1. Ta2VN3 [P-62c]: DFT-PBEsol lowest zone-center optical phonon frequency (negative if imaginary) 151.3 cm⁻¹
2. Zr6ScGa2N3 [C2/m]: DFT (r2SCAN) lowest zone-center optical phonon frequency (negative if imaginary) 48.94 cm⁻¹
3. AgAuSn8 [C222], +2% biaxial strain in the (100) plane, other dimensions held: PET-OMat-S (machine-learned potential) lowest zone-center optical phonon frequency (negative if imaginary) 25.10 cm⁻¹
4. trigonal Pb5 Sn1 Te6 [P-31m, trigonal]: DFT (r2SCAN) lowest zone-center optical phonon frequency (negative if imaginary) -40.93 cm⁻¹
5. orthorhombic ordered YFe2Si1.5Ge0.5 [Amm2, orthorhombic], +1.2% equibiaxial strain in (001): DFT (r2SCAN) lowest zone-center optical phonon frequency (negative if imaginary) 119.6 cm⁻¹
6. orthorhombic Bi1 Hg1 P1 Sn1 [I212121, orthorhombic]: DFT-PBEsol lowest zone-center optical phonon frequency (negative if imaginary) 13.62 cm⁻¹
7. tetragonal Ag9 Li1 [P4/mmm, tetragonal]: PET-OMat-S (machine-learned potential) lowest zone-center optical phonon frequency (negative if imaginary) 30.96 cm⁻¹
8. Ir5Al4Ge [P4/mmm], -1% uniaxial strain along [110]: DFT-PBEsol lowest zone-center optical phonon frequency (negative if imaginary) 36.51 cm⁻¹
9. trigonal ordered In0.25Ga0.75P [P3m1, trigonal]: DFT (r2SCAN) lowest zone-center optical phonon frequency (negative if imaginary) 54.13 cm⁻¹, mean phonon thermal conductivity κ_ph at a temperature of 300 K 46.77 W/(m·K), lattice thermal conductivity perpendicular to the c axis at 300 K 51.74 W/(m·K), directionally averaged lattice thermal conductivity at 300 K without isotope scattering 48.77 W/(m·K)
10. tetragonal ordered Cs0.5K0.5HBr2 [I422, tetragonal], constrained to the CsKH2Cl4 lattice: SevenNet-0+D3(BJ) (machine-learned potential) lowest zone-center optical phonon frequency (negative if imaginary) -389.8 cm⁻¹
11. rhombohedral Ag6 O6 Te1 [R-3, rhombohedral]: SevenNet-0 (machine-learned potential) (remark: doubtful: it relaxed to a cell whose proportions differ from the given one's by over 8%) lowest zone-center optical phonon frequency (negative if imaginary) 38.29 cm⁻¹
12. rhombohedral Cl3 H4 N1 Sn1 [R3, rhombohedral]: DFT (r2SCAN) lowest zone-center optical phonon frequency (negative if imaginary) 43.82 cm⁻¹
13. tetragonal Ga1 Nb1 Ni2 [P4/mmm, tetragonal]: DFT-PBEsol lowest zone-center optical phonon frequency (negative if imaginary) 147.9 cm⁻¹, ab-plane electron-phonon resistivity at 300 K 11.98 μΩ-cm, c-axis electron-phonon resistivity at 300 K 13.74 μΩ-cm, dimensionless electron–phonon coupling λ_el-ph 0.396, average distance an electron travels between collisions at 300 K 7.315 nm; vs experimental value: Ga1 Nb1 Ni2 (Fm-3m): electron–phonon coupling constant = 0.5 (by McMillan's formula, McMillan formula)
14. monoclinic Cu1 Ga1 Se3 Zn1 [Cm, monoclinic]: PET-OMat-S+D3(BJ) (machine-learned potential) lowest zone-center optical phonon frequency (negative if imaginary) 51.89 cm⁻¹
15. hexagonal Al3 Ir2 Ni1 Ti3 [P-62m, hexagonal], +4.5% biaxial strain in (0001), no Poisson relaxation: MACE-MPA-0 (machine-learned potential) lowest zone-center optical phonon frequency (negative if imaginary) 58.82 cm⁻¹
16. hexagonal In1 Y2 [P63/mmc, hexagonal], +2.4% uniaxial strain parallel to [1-100]: DFT-PBEsol lowest zone-center optical phonon frequency (negative if imaginary) 64.49 cm⁻¹
17. tetragonal Ga2 In1 Zr1 [P4/mmm, tetragonal]: PET-MAD-S 1.6 (machine-learned potential) lowest zone-center optical phonon frequency (negative if imaginary) 107.0 cm⁻¹
18. BBr3 [P63/m], at 3 GPa: HSE06+D3 lowest zone-center optical phonon frequency (negative if imaginary) 41.91 cm⁻¹
19. tetragonal ordered Mg0.5Zn0.25Cd0.25Te [I-4, tetragonal]: DFT-PBEsol lowest zone-center optical phonon frequency (negative if imaginary) 44.58 cm⁻¹, one-third of the trace of the high-frequency dielectric tensor 7.012, long-wavelength index of refraction (isotropic average) 2.648, optical birefringence (extraordinary minus ordinary) 0.014
20. monoclinic ordered MgBr0.5I1.5 [Pm, monoclinic], uniaxially strained by +3% along [010], zero transverse strain: MACE-MPA-0+D3(BJ) (machine-learned potential) lowest zone-center optical phonon frequency (negative if imaginary) 59.88 cm⁻¹
21. monoclinic ordered Cd0.75Zn0.25Se0.75Te0.25 [Cm, monoclinic], -0.75% uniaxial strain parallel to [100]: DFT-PBEsol lowest zone-center optical phonon frequency (negative if imaginary) 28.20 cm⁻¹
22. GeSi9 [R3m]: GFN1-xTB (tight binding) lowest zone-center optical phonon frequency (negative if imaginary) 60.64 cm⁻¹
23. HfAu4 [I4/m], -0.5% uniaxial strain along [001]: PET-OMat-S (machine-learned potential) lowest zone-center optical phonon frequency (negative if imaginary) 68.47 cm⁻¹
24. orthorhombic ordered Rb0.5Li0.5CuBr2 [I222, orthorhombic]: DFT (r2SCAN) lowest zone-center optical phonon frequency (negative if imaginary) 27.17 cm⁻¹